First-principles data

1. Pt (platinum) [R-3m, no. 166]: PET-OMat-S (machine-learned potential) volume 16 Å³/atom; vs experiment: Pt (Fm-3m): volume = 15.08 Å³/atom (diffraction)
2. Zr$_{5}$Mo$_{2}$ intermetallic [I4/mmm, no. 139]: DFT-PBEsol volume 20 Å³/atom